Q: What does r2SCAN meta-GGA give for In$_{8}$Cr(PF$_{6}$)$_{7}$F$_{6}$ (P1) (remark: the magnetic order is undecided)?
A: The net magnetic moment is 0.0 μB/atom.

Q: What does r²SCAN+rVV10 give for NaPH$_{2}$ (C2/c)?
A: The shear modulus is 8 GPa and the Young's modulus is 22 GPa.

Q: What does r2SCAN meta-GGA give for the (1 1 1) facet of Fe$_{6}$SiB$_{2}$ (Immm)?
A: The work function is 4.9 eV.

Q: What does the study of doping limits (r²SCAN, against HSE06's band edges) give for magnesium cadmium sulfide (Mg$_{2}$CdS$_{3}$) (Fdd2)?
A: The n-type doping limit below the conduction-band bottom is -0.23 eV and the p-type doping limit above the valence-band top is 0.39 eV.

Q: What does r2SCAN meta-GGA give for the (1 0 5) facet of calcium zinc tin arsenide (CaZn$_{7}$Sn$_{8}$As$_{16}$) (I$\bar{4}$) (remark: may be polar)?
A: The surface energy is 0.7 J/m2.

Q: What does an estimate of Ce³⁺'s light (r²SCAN+U ΔSCF and a learned potential's force constants) give for strontium gallium sulfide (SrGa$_{2}$S$_{4}$) (Fddd)?
A: The estimated Stokes shift of Ce³⁺ is 0.12 eV and the estimated width of each of Ce³⁺'s two emission bands at 300 K is 136 meV.

Q: What does the study of doping limits (r²SCAN, against HSE06's band edges) give for 3R-CuInO$_{2}$?
A: The n-type doping limit below the conduction-band bottom is -0.23 eV and the p-type doping limit above the valence-band top is -0.41 eV.

Q: What does r²SCANh give for ordered CaGe$_{0.9375}$Si$_{0.0625}$O$_{3}$ (P$\bar{1}$)?
A: The calculated band gap with spin-orbit coupling is 3.87 eV, the density is 5.15 g/cm³ and the energy above competing phases is 75 meV/atom.

Task: estimate the r2SCAN meta-GGA result for scandium manganese silicide (ScMnSi) (P$\bar{6}$2m).
Answer: energy of the cheapest swap of two unlike atoms 1.75 eV

Q: What does r2SCAN meta-GGA give for Zr12Si4CO32 (P1) (no spin)?
A: The formation energy is -3.3 eV/atom.

Q: What does r²SCAN+U give for a neutral Fe-site vacancy (VFe) in CaFeO(AsO$_{4}$) (P$\bar{1}$)?
A: The change of the net moment by a vacancy is 4 μB.

Q: What does r2SCAN meta-GGA give for the (21$\bar{3}$1) facet of C40 TiSi$_{2}$?
A: The surface energy is 1.9 J/m2.

Task: estimate the r2SCAN meta-GGA result for the (01$\bar{1}$1) facet of Ga$_{3}$O$_{3}$(AsO$_{4}$) (R3m) (remark: may be polar).
Answer: surface energy 1.4 J/m2

Task: estimate the r2SCAN meta-GGA result for a neutral S-site vacancy (VS) in nickel gallium sulfide (Ni$_{2}$GaS$_{3}$) (Cc).
Answer: change of the net moment by a vacancy 0.63 μB

Q: What does r²SCAN, against HSE06's band edges give for substitutional Pd on the Si site (PdSi) in ordered BeSn$_{0.5}$Si$_{0.5}$As$_{2}$ (I$\bar{4}$)?
A: The defect's donor level, below the conduction-band bottom is 1.09 eV, the defect's acceptor level, above the valence-band top is 0.57 eV, the defect's deepest level, from the nearer band edge is 0.57 eV, the peak of the defect's emission is 0.63 eV and the defect's classical barrier to capture is 0.89 eV.

Q: What does r²SCAN+rVV10 give for the (0 0 1) facet of lanthanum bismuth sulfide (La$_{6}$BiS$_{4}$) (Cmcm) (alternative termination)?
A: The surface energy is 0.9 J/m2.

Q: What does RPBE give for the (1 0 1) facet of Fe$_{5}$Si$_{2}$B (I4/mcm) (slab: large)?
A: The adsorption energy of H by RPBE is -0.519 eV.

Q: What does HSE06 hybrid DFT give for Ti$_{2}$ON$_{2}$ (P1)?
A: The calculated band gap is 2.1 eV.

Q: What does r²SCAN+U give for olivine-type Ca$_{2}$GeO$_{4}$?
A: The net magnetic moment is 0.0 μB/atom.

Q: What does r²SCAN+rVV10 give for zinc indium sulfide (ZnIn$_{2}$S$_{4}$) (P6$_{3}$mc)?
A: The shear modulus is 21 GPa and the Young's modulus is 55 GPa.

Task: estimate the a hybrid's calculation of manganese's light (HSE06 ΔSCF on r²SCAN+U's structure, scaled to measurement) result for calcium tungsten oxide (Ca$_{3}$WO$_{6}$) (P2$_{1}$/c).
Answer: energy of Mn²⁺'s emission 1.842 eV

Task: estimate the r2SCAN meta-GGA result for Tb$_{2}$MgPd$_{2}$ intermetallic (P4/mbm).
Answer: volume 22 Å³/atom
Experiment gives it a volume of 22.13 Å³/atom (diffraction).

Task: estimate the r²SCAN+rVV10 result for the (1 0 2) facet of chalcopyrite CdSnSb$_{2}$.
Answer: surface energy 0.6 J/m2

Q: What does r2SCAN meta-GGA give for calcium nickel arsenide (Ca$_{2}$Ni$_{6}$As$_{5}$) (C2/m)?
A: The volume is 15 Å³/atom.